Calculations on TiTaB$_{2}$ (Pmmm, orthorhombic) with r²SCAN yield a shear modulus of 205 GPa and an E of 482 GPa.
With r²SCAN, we obtain for SrSiTeO$_{6}$ (P312, trigonal) a crystal density of 4.89 g/cm^3, an energy relative to competing phases of 7 meV/atom and an energy of cohesion of 5.16 eV atom⁻¹.
With r²SCAN0, we obtain for La$_{3}$Re$_{5}$O$_{22}$ (R$\bar{3}$, rhombohedral) a volume per atom of 16.3 A^3/atom.
With r²SCAN+rVV10, we obtain for HgBeTe2 (I-42d) a crystal density of 6.97 g/cm^3, an energy relative to competing phases of 13 meV/atom and an energy of cohesion of 2.71 eV atom⁻¹.
With LDA, we obtain for NaPt$_{2}$Be$_{2}$ (I4/mmm, tetragonal) a volume per atom of 14.5 A^3/atom.
Calculations on MgMnNiAl (F-43m) with r²SCAN yield a shear modulus of 46 GPa and an E of 122 GPa.
With r²SCAN, we obtain for Sc$_{6}$ZrN$_{7}$ (C2/m, monoclinic) a r2SCAN resistivity of a square wire of width 8 nm at 300 K of 33.0 μΩ cm.
With r²SCAN+DMFT at 600 K with a fixed double counting, we obtain for NiCrO$_{2}$ (P2$_{1}$/m, monoclinic) (double counting: fixed, bands: r2scan, kelvin: 600) a relative change in resistivity for a tenfold reduction in the assumed scattering rate of 17 %, a DMFT power factor in the paramagnetic state at 600 K of 4.7 μW/(cm K²) and an electronic thermal conductivity κ$_{e}$ in the paramagnetic state at 600 K from DMFT of 1.9 W/(m·K).
With r²SCAN, intrinsic part, bands filled at 300 K, we obtain for Mg$_{2}$Ir$_{3}$Sb (P$\bar{3}$m1, trigonal) a r2SCAN SHC of 353 ħ/e S/cm and a SHC for spin along the spin-current direction (r2SCAN) of 48 ħ/e S/cm.
With derived from displacements and Berry phases for the dielectric response (r²SCAN+U), we obtain for CaVO$_{3}$ (Pnma, orthorhombic) a mean infrared-active phonon frequency of 216 cm^-1.
Calculations on YAG (Y3Al5O12) (Ia-3d) (temperature: 600) with r²SCAN yield a r2SCAN BTE lattice thermal conductivity along c at 600 K of 5.05 W/(m·K).
Calculations on SnGe$_{2}$Si$_{3}$ (P$\bar{3}$m1, trigonal) with HSE yield a calculated band-gap energy of 0.25 eV.
Calculations on RbCrTiV$_{2}$O$_{8}$ (Cm, monoclinic) with r²SCAN+U (remark: the magnetic order is undecided) yield a largest atom-resolved magnetic moment of 2.39 μ_B, a spontaneous magnetization of 0.39 T and a FM stabilisation energy against the most favourable competing order of 0.0 meV per magnetic atom.
Calculations on Fe$_{4}$CoNi$_{2}$ (R$\bar{3}$m, rhombohedral) with r²SCAN yield a magnetization M of 2.13 Bohr magnetons per atom.
Calculations on Rb$_{4}$Cd$_{7}$In$_{3}$Sb$_{13}$ (R3m, rhombohedral) with HSE yield a calculated minimum direct energy gap of 1.15 eV.
Calculations on CaN4 (Pnma) with GGA-PBEsol yield an incompressibility of 60 GPa.
With PBEsol, with HSE06's band energies, we obtain for InGaO$_{3}$ (R$\bar{3}$, rhombohedral) (carriers: electrons) an electron mobility μ$_{e}$ along the most favorable axis, from full electron–phonon matrix elements of 470 cm²/Vs, a μ$_{e}$ ⊥ c (tetragonal, trigonal or hexagonal) of 470 cm²/Vs, an electron mobility μ$_{n}$ parallel to c (tetragonal, trigonal or hexagonal symmetry) of 410 cm²/Vs, an n-type weighted mobility μ$_{n}$(m$_{d}$*/m$_{0}$)^(3/2) of 49 cm²/Vs, a momentum relaxation time τ$_{m}$ of electrons of 60 fs and an absolute value of the Seebeck coefficient S at n = 10¹⁸ cm⁻³ (n-type, same model) of 250 uV/K.
With r²SCAN, we obtain for hafnon (HfSiO$_{4}$) (temperature: 300) a lattice contribution to the thermal conductivity at 300 K, maximized over direction (Boltzmann equation, r2SCAN functional) of 21.63 W/(m·K), a direction-averaged phonon thermal conductivity of the isotopically pure crystal at 300 K from the Boltzmann transport equation with r2SCAN of 19.85 W/(m·K), a four-phonon (4ph) share of scattering among the phonons responsible for heat transport at 300 K from the Peierls–Boltzmann equation in r2SCAN of 3.0 %, a MFP below which phonons contribute 50% of κ$_{lat}$ at 300 K (r²SCAN, BTE) of 82.5 nm, a lattice thermal conductivity along the a axis at 300 K from the Boltzmann transport equation with r2SCAN of 18.76 W/(m·K) and a lattice thermal conductivity along the b axis at 300 K (BTE, r2SCAN) of 18.76 W/(m·K). In the lab, it shows a thermal conductivity of 11 W/(m K) (polycrystal, 295 K).
With HSE, we obtain for Ca$_{2}$TiSnSi$_{2}$O$_{10}$ (P$\bar{1}$, triclinic) a calculated minimum direct energy gap of 5.12 eV, a calculated band gap with SOC of 5.11 eV, a crystal density of 4.04 g/cm^3 and an energy relative to competing phases of 3 meV/atom.
With r²SCAN, we obtain for Mn$_{2}$Co$_{4}$AlSn(10$\bar{1}$7) surface (R$\bar{3}$m, rhombohedral) a surface energy of 2.08 J m⁻².
Calculations on rock-salt YS (Fm-3m) with G0W0@r²SCAN yield an inelastic lifetime τ of 2 eV electrons in the G0W0 approximation of 5.3 fs, a G0W0 electron inelastic scattering length at 2 eV of 4.5 nm, a G0W0 electron inelastic scattering length at 5 eV of 1.0 nm, a G0W0 hole lifetime at 2 eV of 2.8 fs and a hole IMFP at 2 eV (G0W0) of 1.6 nm.
With r²SCAN+U, we obtain for Fe$_{2}$CrVO$_{6}$ (R3, rhombohedral) a magnetization M of 0.50 Bohr magnetons per atom.
With r²SCAN+rVV10, we obtain for ZnBe$_{3}$Se$_{4}$(230) surface (Pmn2$_{1}$, orthorhombic) a valence band maximum below the vacuum level of 6.23 eV.
Calculations on Sc$_{4}$SbTe$_{3}$ (Pm$\bar{3}$m, cubic) with r²SCAN+rVV10 yield an E$_{f}$ of -1.27 eV atom⁻¹.
With r²SCAN, we obtain for VMoN$_{2}$ (P$\bar{6}$m2, hexagonal) an incompressibility of 362 GPa.
With r²SCAN, we obtain for ordered Ge$_{0.75}$Si$_{0.25}$O$_{2}$ (P3$_{2}$, trigonal) a shear modulus of 31 GPa and an E of 75 GPa.
With HSE, we obtain for BaSrPdO$_{3}$ (Fddd, orthorhombic) a calculated band-gap energy of 2.11 eV.
Calculations on ordered In$_{0.25}$Ga$_{0.75}$N (P6$_{3}$mc, hexagonal) with r²SCAN yield a crystal density of 6.38 g/cm^3, an energy relative to competing phases of 28 meV/atom and an energy of cohesion of 4.22 eV atom⁻¹.
Calculations on AuGaTe$_{2}$(010) surface (Ibam, orthorhombic) with r²SCAN yield a valence band maximum below the vacuum level of 5.39 eV.
Calculations on CuAu$_{2}$O$_{4}$ (P2$_{1}$/c, monoclinic) with Meep, on r²SCAN+U with the gap of HSE06 yield a wire-grid polarizer extinction ratio at 365 nm of 7.2 dB and a wire grid polarizer transmission (365 nm) of 85 %.
With r²SCAN, we obtain for LiGa$_{6}$Si(12$\bar{3}$2) surface (R$\bar{3}$m, rhombohedral) (remark: may be polar) a surface energy of 0.91 J m⁻².
With HSE, we obtain for TiCl2 (P63/mmc) a calculated minimum direct energy gap of 1.57 eV.